First-principles data

Q: What does HSE06 hybrid DFT give for monoclinic HfO2 in P21/c?
A: The computed minimum vertical band gap is 5.655 eV.
Experiment gives HfO2 (P21/c) a smallest direct gap of 5.61 eV (monoclinic, powder, 300 K, diffuse reflectance).

Q: What does DFT (PBEsol) give for monoclinic scandium indium aluminum nitride ScInAl₆N₈ in Cm, monoclinic?
A: The hole conductivity effective mass (directional harmonic mean) is 2.237 mₑ, the maximum zone-centre phonon frequency ω_max of the modelled cell is 806.4 cm^-1 and the mixing energy relative to InAl₃N₄ and ScAl₃N₄ in the P3m1 structure is -6.302 meV atom⁻¹.

Q: What does PBE+D3(BJ) give for a trigonal Ga₂PAs(11-20) slab in P3m1, trigonal (3.9 Å thick layer)?
A: The VBM depth below vacuum is 5.66 eV.

Q: What does r2SCAN meta-GGA give for an orthorhombic intermetallic CoPt₂Cu(110) slab in Pmmm, orthorhombic (6.5 Å thick layer)?
A: The work function Φ is 5.11 eV.

Q: What does DFT (PBE) give for In_Mg in hexagonal magnesium aluminum boride MgAl₃B₈ in P6/mmm, hexagonal (1 of 4 replaced) (remark: doubtful: the k-mesh, or the interpolation on it, may be too coarse)?
A: The density of states N(E) averaged over approximately EF ± 0.4 eV is 0.119 states/eV per atom.

Q: What does DFT (PBEsol) give for Ga_As⁰ in trigonal InGaNAs in P3m1, trigonal (36 atoms/cell)?
A: The average outward relaxation of the first-neighbor shell around the defect is 0.007 Å and the maximum change in position of a host atom is 0.102 Å.

Q: What does DFT (PBEsol) give for V_O⁰ in tetrarooseveltite (BiAsO₄) (24 atoms/cell)?
A: The average outward relaxation of the first-neighbor shell around the defect is -0.197 Å and the maximum change in position of a host atom is 0.226 Å.

Q: What does DFT-LDA give for a monoclinic aluminum gallium arsenide AlGaAs₂(010) slab in Cm, monoclinic (6.0 Å thick layer)?
A: The VBM depth below vacuum is 5.58 eV.

Task: estimate the EAM (force field) result for an orthorhombic intermetallic FePtNi(100) slab in Imm2, orthorhombic (4.0 Å thick layer).
Answer: surface energy γ 2.68 J/m²

Q: What does DFT (PBE) give for marcasite-type CrSb₂?
A: The density of states N(E) averaged over approximately EF ± 0.2 eV is 0.557 states/eV per atom, the near-EF spin polarization is -75.66 % and the largest local spin magnetic moment μ_spin is 2.225 μ_B.
Experiment gives it an ordered moment of 1.94 μB (marcasite/loellingite type, for Cr, 4 K, neutron diffraction).

Q: What does HSE06 hybrid DFT give for a diamond cubic Si(110) slab in Fd-3m, cubic (d_slab = 9.6 Å, hydrogen termination)?
A: The VBM depth below vacuum is 5.12 eV.

Task: estimate the r2SCAN meta-GGA result for C_N⁰ in cubic Hf₄CN₃ in Pm-3m, cubic (32-atom simulation cell, with respect to the elemental phases).
Answer: ΔEf 1.41 eV